Simulation summary

Np2MnCl8 in C2/m, No. 12 / r²SCAN+U+rVV10 / electron mass parallel to the b-axis 13 m_e
Ni2BaSi2 in Cmcm, No. 63 / DFT (r2SCAN) / ρλ along the worst axis 27.0 ×10⁻¹⁶ Ω m²
SnCu6Pd in P-6m2, No. 187 / DFT (r2SCAN) / volume-normalised absorption cross-section of a small spherical particle in water over 400–700 nm 19 μm²/μm³ / volume-normalised absorption cross-section of a small spherical particle in water over 700–1350 nm 3.0 μm²/μm³
Ba2CaAl2Sb4 in C2/m / r²SCAN+rVV10 / m_e* 0.28 m_e
TaGaBr6 in C2/m, No. 12 / r²SCAN+rVV10 / hole effective mass at 2° from [101] 0.13 m_e / hole effective mass at 3° from [10−1] 0.51 m_e / m_h* along b 21 m_e
57R-silicon carbide / DFT (r2SCAN) / pressure derivative of the band gap -0.4 meV/GPa / calculated band gap volume deformation potential 0.08 eV / calculated slope of the minimum direct gap vs. ln(V/V_0) -0.16 eV / bulk modulus B 228 GPa; vs measured: SiC (3C, F-43m): pressure slope of the gap = -4 meV/GPa (indirect gap, initial slope at zero pressure, corrected for TO(X) phonon shift, optical absorption); SiC (zinc blende (3C, beta), F-43m): bulk modulus = 225 GPa (quoted earlier experiment)
MnY6As2 in P-62m, No. 189 / r²SCAN+rVV10 / local magnetic moment on Mn -3.74 μB
Ga5Pt2Sr in Immm, No. 71 / DFT (r2SCAN) / elastic modulus c11 133 GPa / elastic modulus c12 68.3 GPa / elastic modulus c13 40.5 GPa / elastic modulus c22 140 GPa / elastic modulus c23 62.3 GPa / elastic modulus c33 151 GPa
C6H6N4O8 in P-1 / r²SCAN+rVV10 / m_e* 16.00 m_e
La2MgRh5B2 in P4/mbm / DFT (r2SCAN) / mean Bader atomic volume of lanthanum 18.1 Å³ / mean Bader atomic volume of magnesium 6.2 Å³ / mean Bader atomic volume of rhodium 19.7 Å³ / mean Bader atomic volume of boron 8.1 Å³
C36 Fe2Sc in P6_3/mmc, No. 194 / DFT (r2SCAN) / DOS at E_F 0.60 per eV per atom
InBeNaCl4 in P2_1/m, No. 11 / r²SCAN+rVV10 / m_e* 0.95 m_e